| formula | symmetry | system | experiment | theory | remark | result |
|---|---|---|---|---|---|---|
| H1 Sb1 Se2 | C2/m, #12 | - | - | PET-OMat-S+D3(BJ) (machine-learned potential) | - | isotropic shear modulus μ (Hill approximation) 7.12 GPa; polycrystalline Young's modulus (Hill) 19.08 GPa; Poisson's ratio (Voigt–Reuss–Hill average) 0.339 |
| Cd3 Se4 Te4 Zn5 | R3m, #160 | - | - | Stillinger-Weber (force field) | - | isotropic shear modulus μ (Hill approximation) 25.06 GPa; polycrystalline Young's modulus (Hill) 65.68 GPa; c11 94.23 GPa; c12 42.31 GPa; c13 37.75 GPa; c33 96.21 GPa |
| TiZrCoSi2 | C2/m | - | - | PET-OMat-S (machine-learned potential) | - | isotropic shear modulus μ (Hill approximation) 90.84 GPa; polycrystalline Young's modulus (Hill) 228.4 GPa; Poisson's ratio (Voigt–Reuss–Hill average) 0.257; speed of sound (longitudinal, polycrystalline) 7.012 km/s; polycrystalline transverse sound velocity 4.010 km/s; elastic-constant Debye temperature TD 538.5 K |
| C4 Hf1 Ta1 W2 | C2/m, #12 | - | - | PET-OMat-S (machine-learned potential) | - | isotropic shear modulus μ (Hill approximation) 196.3 GPa; polycrystalline Young's modulus (Hill) 485.6 GPa; Poisson's ratio (Voigt–Reuss–Hill average) 0.237; speed of sound (longitudinal, polycrystalline) 6.282 km/s; polycrystalline transverse sound velocity 3.688 km/s; elastic-constant Debye temperature TD 544.9 K |
| Cr1 Ta1 W5 | Fmm2, #42 | - | - | MACE-MPA-0 (machine-learned potential) | - | isotropic shear modulus μ (Hill approximation) 132.1 GPa; polycrystalline Young's modulus (Hill) 350.7 GPa; Poisson's ratio (Voigt–Reuss–Hill average) 0.327; speed of sound (longitudinal, polycrystalline) 5.456 km/s; polycrystalline transverse sound velocity 2.765 km/s; elastic-constant Debye temperature TD 367.6 K |
| Ca1 Mg1 | Pm-3m, #221 | - | - | MACE-MPA-0 (machine-learned potential) | - | isotropic shear modulus μ (Hill approximation) 15.18 GPa; polycrystalline Young's modulus (Hill) 37.73 GPa; c11 34.47 GPa; c12 19.48 GPa; c44 24.25 GPa; Poisson's ratio (Voigt–Reuss–Hill average) 0.243 |
| Ag5 Al1 Ca1 Ga1 | Cmcm, #63 | - | - | PET-OMat-S (machine-learned potential) | - | isotropic shear modulus μ (Hill approximation) 16.08 GPa; polycrystalline Young's modulus (Hill) 44.51 GPa; Poisson's ratio (Voigt–Reuss–Hill average) 0.384; speed of sound (longitudinal, polycrystalline) 3.399 km/s; polycrystalline transverse sound velocity 1.475 km/s; elastic-constant Debye temperature TD 185.9 K |
| Ba1 O3 Zr1 | I4/mcm, #140 | - | Ba1 O3 Zr1 (Pm-3m): shear modulus = 103 GPa, Young's modulus = 243 GPa, Poisson's ratio = 0.31 | HSE06 | doubtful: two programs disagree under PBEsol | isotropic shear modulus μ (Hill approximation) 97.50 GPa; polycrystalline Young's modulus (Hill) 243.1 GPa; c44 86.67 GPa; Poisson's ratio (Voigt–Reuss–Hill average) 0.247; speed of sound (longitudinal, polycrystalline) 6.821 km/s; polycrystalline transverse sound velocity 3.954 km/s |
| Ag1 F1 Pb1 Te1 | P4/nmm, #129 | - | - | r2SCAN | - | isotropic shear modulus μ (Hill approximation) 19.76 GPa; polycrystalline Young's modulus (Hill) 53.09 GPa; c11 92.62 GPa; c12 40.47 GPa; c13 45.03 GPa |
| CoRh2Se2O2 | Imma | - | - | PET-OMAD-S (machine-learned potential) | - | isotropic shear modulus μ (Hill approximation) 44.55 GPa; polycrystalline Young's modulus (Hill) 122.4 GPa; Poisson's ratio (Voigt–Reuss–Hill average) 0.374; speed of sound (longitudinal, polycrystalline) 5.234 km/s; polycrystalline transverse sound velocity 2.348 km/s; elastic-constant Debye temperature TD 332.4 K |
| Cr1 Ga1 Ru1 | P3m1, #156 | - | - | MACE-MPA-0 (machine-learned potential) | - | isotropic shear modulus μ (Hill approximation) 80.80 GPa; polycrystalline Young's modulus (Hill) 209.0 GPa; c11 280.9 GPa; c12 105.7 GPa; c13 110.4 GPa; c33 304.9 GPa |
| TaVPt8 | Cmmm | - | - | PET-OMAD-S (machine-learned potential) | - | isotropic shear modulus μ (Hill approximation) 82.87 GPa; polycrystalline Young's modulus (Hill) 223.9 GPa; Poisson's ratio (Voigt–Reuss–Hill average) 0.351; speed of sound (longitudinal, polycrystalline) 4.260 km/s; polycrystalline transverse sound velocity 2.042 km/s; elastic-constant Debye temperature TD 277.3 K |
| CrAs2 | P-6m2 | - | - | r2SCAN | - | isotropic shear modulus μ (Hill approximation) 51.61 GPa; polycrystalline Young's modulus (Hill) 133.5 GPa; c11 141.0 GPa; c12 81.20 GPa; c13 61.55 GPa; c33 318.8 GPa |
| Ge1 Li1 Nb1 Ru1 | F-43m, #216 | in the LiNbRuSi lattice | - | PBEsol | - | isotropic shear modulus μ (Hill approximation) 92.51 GPa; polycrystalline Young's modulus (Hill) 242.3 GPa; c11 284.8 GPa; c12 176.0 GPa; c44 132.1 GPa |
| Au2 C1 N1 Rh2 Sr4 | I4/mmm, #139 | - | - | MACE-MPA-0 (machine-learned potential) | - | isotropic shear modulus μ (Hill approximation) 24.63 GPa; polycrystalline Young's modulus (Hill) 64.04 GPa; c11 66.33 GPa; c12 31.83 GPa; c13 28.86 GPa; c33 223.6 GPa |
| C2 Pb2 Ti1 Zr3 | P3m1, #156 | - | - | PET-MAD-S 1.6 (machine-learned potential) | - | isotropic shear modulus μ (Hill approximation) 73.43 GPa; polycrystalline Young's modulus (Hill) 176.4 GPa; c11 199.2 GPa; c12 50.69 GPa; c13 48.10 GPa; c33 194.5 GPa |
| Cr1 Ru8 | I4/mmm, #139 | - | - | MACE-MPA-0 (machine-learned potential) | - | isotropic shear modulus μ (Hill approximation) 190.2 GPa; polycrystalline Young's modulus (Hill) 472.8 GPa; c11 583.7 GPa; c12 123.1 GPa; c13 214.4 GPa; c33 484.5 GPa |
| Al3 Fe1 Sc4 | P4/mmm, #123 | - | - | PET-OMat-S (machine-learned potential) | - | isotropic shear modulus μ (Hill approximation) 48.49 GPa; polycrystalline Young's modulus (Hill) 121.7 GPa; c11 139.0 GPa; c12 58.01 GPa; c13 67.38 GPa; c33 93.95 GPa |
| Li1 Pr1 S2 | R-3m, #166 | - | - | MACE-MPA-0 (machine-learned potential) | - | isotropic shear modulus μ (Hill approximation) 20.76 GPa; polycrystalline Young's modulus (Hill) 53.55 GPa; c11 93.06 GPa; c12 33.34 GPa; c13 20.41 GPa; c33 60.67 GPa |
| I1 Li1 Ni1 O6 | P312, #149 | - | - | PET-OMAD-S (machine-learned potential) | - | isotropic shear modulus μ (Hill approximation) 28.15 GPa; polycrystalline Young's modulus (Hill) 74.39 GPa; c11 223.4 GPa; c12 88.73 GPa; c13 18.23 GPa; c33 66.36 GPa |
| Zr3PdSi3 | C2/m | - | - | PET-OMat-S (machine-learned potential) | - | isotropic shear modulus μ (Hill approximation) 75.01 GPa; polycrystalline Young's modulus (Hill) 192.3 GPa; Poisson's ratio (Voigt–Reuss–Hill average) 0.282; speed of sound (longitudinal, polycrystalline) 6.249 km/s; polycrystalline transverse sound velocity 3.444 km/s; elastic-constant Debye temperature TD 440.8 K |
| Al6 Ni1 Pt1 Rh4 | C2/m, #12 | - | - | MACE-MPA-0 (machine-learned potential) | - | isotropic shear modulus μ (Hill approximation) 73.70 GPa; polycrystalline Young's modulus (Hill) 196.0 GPa; Poisson's ratio (Voigt–Reuss–Hill average) 0.330; speed of sound (longitudinal, polycrystalline) 5.847 km/s; polycrystalline transverse sound velocity 2.948 km/s; elastic-constant Debye temperature TD 413.3 K |
| Ga1 Pt1 V1 | P6_3/mmc, #194 | - | - | PET-OMat-S (machine-learned potential) | not the ground state | isotropic shear modulus μ (Hill approximation) 51.27 GPa; polycrystalline Young's modulus (Hill) 139.2 GPa; c11 277.6 GPa; c12 158.9 GPa; c13 98.37 GPa; c33 228.8 GPa |
| Cs1 I3 Li2 | P-4m2, #115 | - | - | SevenNet-0 (machine-learned potential) | - | isotropic shear modulus μ (Hill approximation) 5.73 GPa; polycrystalline Young's modulus (Hill) 14.70 GPa; c11 21.28 GPa; c12 4.49 GPa; c13 8.37 GPa; c33 16.18 GPa |
| FeCu4CoAl6 | Amm2 | - | - | PET-OMat-S (machine-learned potential) | - | isotropic shear modulus μ (Hill approximation) 53.44 GPa; polycrystalline Young's modulus (Hill) 141.0 GPa; Poisson's ratio (Voigt–Reuss–Hill average) 0.319; speed of sound (longitudinal, polycrystalline) 5.904 km/s; polycrystalline transverse sound velocity 3.043 km/s; elastic-constant Debye temperature TD 434.5 K |
| Hg3 Mg2 Se5 | I-4m2, #119 | - | - | PBEsol | - | isotropic shear modulus μ (Hill approximation) 14.39 GPa; polycrystalline Young's modulus (Hill) 39.34 GPa; c11 75.81 GPa; c12 31.72 GPa; c13 43.56 GPa |
| Co1 Cu4 Ta1 | F-43m, #216 | - | - | SevenNet-l3i5 (machine-learned potential) | - | isotropic shear modulus μ (Hill approximation) 47.26 GPa; polycrystalline Young's modulus (Hill) 133.1 GPa; c11 320.9 GPa; c12 201.2 GPa; c44 40.32 GPa; Poisson's ratio (Voigt–Reuss–Hill average) 0.408 |
| Al1 Co3 Mo2 | P6_3/mmc, #194 | - | - | EAM (force field) | - | isotropic shear modulus μ (Hill approximation) 45.86 GPa; polycrystalline Young's modulus (Hill) 125.6 GPa; total-energy difference E − E_Cmmm -4.59 meV atom⁻¹; Poisson's ratio (Voigt–Reuss–Hill average) 0.369; speed of sound (longitudinal, polycrystalline) 5.295 km/s; polycrystalline transverse sound velocity 2.410 km/s |
| B1 Ga1 P2 | P-4m2, #115 | - | - | MACE-MPA-0 (machine-learned potential) | - | isotropic shear modulus μ (Hill approximation) 50.27 GPa; polycrystalline Young's modulus (Hill) 128.5 GPa; c11 155.5 GPa; c12 39.11 GPa; c13 78.85 GPa; c33 179.8 GPa |
| Sn3O4 | Pbam | - | - | MACE-MPA-0 (machine-learned potential) | - | isotropic shear modulus μ (Hill approximation) 23.50 GPa; polycrystalline Young's modulus (Hill) 60.25 GPa; Poisson's ratio (Voigt–Reuss–Hill average) 0.282; speed of sound (longitudinal, polycrystalline) 3.605 km/s; polycrystalline transverse sound velocity 1.987 km/s; elastic-constant Debye temperature TD 257.7 K |
| Co2 Hf3 Pt2 Si5 | Pmm2, #25 | - | - | MACE-MPA-0 (machine-learned potential) | - | isotropic shear modulus μ (Hill approximation) 60.95 GPa; polycrystalline Young's modulus (Hill) 164.0 GPa; Poisson's ratio (Voigt–Reuss–Hill average) 0.346; speed of sound (longitudinal, polycrystalline) 5.135 km/s; polycrystalline transverse sound velocity 2.494 km/s; elastic-constant Debye temperature TD 326.3 K |
| Mn3 Ru1 V4 | Pmmm, #47 | - | - | MACE-MPA-0 (machine-learned potential) | - | isotropic shear modulus μ (Hill approximation) 100.6 GPa; polycrystalline Young's modulus (Hill) 263.2 GPa; Poisson's ratio (Voigt–Reuss–Hill average) 0.308; speed of sound (longitudinal, polycrystalline) 6.769 km/s; polycrystalline transverse sound velocity 3.564 km/s; elastic-constant Debye temperature TD 513.8 K |